Formula & Symmetry & System & lab value & Functional & Remark & Result \\
\hline
AgErTe$_{2}$ & R-3m & - & - & MACE-MPA-0 (machine-learned potential) & - & volume 29.4 Å^3/atom \\
TiIrRhAl & I-4m2 & - & - & HSE06 hybrid DFT & - & formation energy -1.24 eV per atom \\
RbMgSbBr$_{6}$ & P312 & - & - & r2SCAN+D3(BJ)-ATM & - & formation energy -1.49 eV per atom \\
LiAuTe & F-43m & - & - & optB88-vdW & - & formation energy -0.51 eV per atom \\
Zr$_{2}$GaP & R-3m & - & - & HSE12 & - & volume 19.2 Å^3/atom \\
Ti4Ta4SiGe3 & Amm2 & - & - & DFT (PBEsol) & - & distance from Ge to its farthest first-shell neighbor 2.761 angstrom \\
Al$_{3}$NP$_{2}$ & Imm2 & pressure: 15 GPa & - & HSE06 hybrid DFT & - & distance from N to its farthest first-shell neighbor 1.942 angstrom; (V − V$_{0}$)/V$_{0}$ -10.06 % \\
CaZnSn & P6$_{3}$mc & pressure: 0.5 GPa & CaZnSn (P63mc) at ambient pressure: a = 4.655, c = 7.628 Å (diffraction) & DFT (PBEsol) & - & length of lattice vector a 4.606 angstrom; unit cell dimension c 7.383 angstrom; crystallographic density D$_{x}$ 5.489 g/cc; avg. NN distance r$_{NN}$ 2.829 angstrom \\
SnPbCl$_{4}$ & P-1 & - & - & B1WC & - & theoretical E$_{gap}$ 3.85 eV \\
ZrPtPdMg & F-43m & - & - & HSE03 & - & theoretical E$_{gap}$ 0.00 eV \\
NaSrCdBi & F-43m & - & - & vdW-DF2 & without LO-TO splitting & top zone-centre optical mode 105 cm⁻¹ \\
Li$_{4}$Si$_{2}$SeS$_{5}$ & P1 & - & - & DFT-LDA & doubtful & directionally averaged hole effective mass (harmonic mean) 1.514 mₑ \\
In$_{4}$AsPSb$_{2}$ & I-4 & - & - & DFT (PBEsol) & - & volume 30.4 Å^3/atom \\
LiInGeF$_{6}$ & P312 & - & - & PET-MAD-S 1.6 (machine-learned potential) & - & Hill shear modulus 11.51 GPa; E$_{Hill}$ 30.70 GPa; C$_{11}$ 49.56 GPa; C$_{12}$ 22.14 GPa; C$_{13}$ 19.85 GPa; C$_{33}$ 53.48 GPa \\
MnP-type NiGe & - & under biaxial strain of +0.8% in the (010) plane & unstrained NiGe (Pnma): volume = 13.40 Å³/atom (diffraction) & AM05 & - & volume 13.1 Å^3/atom \\
SrAgGe$_{3}$ & I4mm & - & - & MACE-MPA-0 (machine-learned potential) & without LO-TO splitting & top zone-centre optical mode 180 cm⁻¹ \\